Calculated properties

YCr2As3 (P63/mcm); r2SCAN+rVV10; volume: 19.4 Å³/atom
YGa3Ge (P6_3mc); DFT (r2SCAN); volume: 21.7 Å³/atom
Sr8Ru4WTeO24 (C2/m); DFT (r2SCAN); volume: 12.8 Å³/atom
K3SmSb2 (Ibam); r2SCAN+rVV10; volume: 42.2 Å³/atom
K2NaYAl2V8Si14O46 (P1); r2SCAN+U+rVV10; volume: 17.9 Å³/atom
FeTe (I-4m2); DFT (r2SCAN); volume: 28.1 Å³/atom [measured: FeTe (P63/mmc): volume 17.67 Å³/atom (diffraction)]
GaGeBi2 (P3); r2SCAN+rVV10; volume: 31.1 Å³/atom
ScRe2CoB3 (Cmcm); DFT (r2SCAN); volume: 10.4 Å³/atom
TiMnH (Pmma); DFT (r2SCAN); volume: 10.6 Å³/atom
AgRhTe2 (R3m); DFT (r2SCAN); volume: 25.1 Å³/atom
Ta2Si (I4/mcm); DFT (r2SCAN); volume: 16.0 Å³/atom
TiPdAuIn (F-43m); DFT (r2SCAN); volume: 17.2 Å³/atom